{"compound": "TlGaSe2", "space_group": "I4/mcm", "method": "PBEsol", "V/N [Å^3/atom]": 25.3, "expt.": "volume = 26.01 Å³/atom (diffraction)"}
{"compound": "Ta2WCN2(010) slab", "space_group": "Amm2", "system": "4.4 Å thick film", "method": "PBEsol", "work function [eV]": 4.31}
{"compound": "marcasite-type RuAs2", "space_group": "Pnnm", "system": "(010) surface, 12.3 Å film", "method": "PBE", "remark": "doubtful: it includes the strain energy of another functional's geometry", "surface energy [J/m²]": 1.30}
{"compound": "TaNbN2", "space_group": "P-3m1", "method": "MACE-MPA-0 (machine-learned potential)", "V/N [Å^3/atom]": 10.9}
{"compound": "yuanjiangite (AuSn)", "system": "(10-10) slab, 7.6 Å thick film", "method": "r2SCAN+D3(BJ)-ATM", "remark": "doubtful", "DOS within ~0.2 eV of E_F [states/eV per atom]": 0.572}
{"compound": "D023 HfAl3", "space_group": "I4/mmm", "system": "(100) surface, 6.0 Å film", "method": "r2SCAN+rVV10", "DOS within ~0.2 eV of E_F [states/eV per atom]": 0.589}
{"compound": "1T-SnSe2", "system": "freestanding sheet, 2 layers thick", "method": "PBE+D3(BJ)", "ionization potential [eV]": 5.93}
{"compound": "alpha-Ti", "system": "neutral monovacancy, vs. pure elements, 36 atoms/cell", "method": "PBEsol", "defect formation enthalpy ΔH_f [eV]": 2.19, "expt.": "Ti (P63/mmc): vacancy formation energy = 1.27 eV"}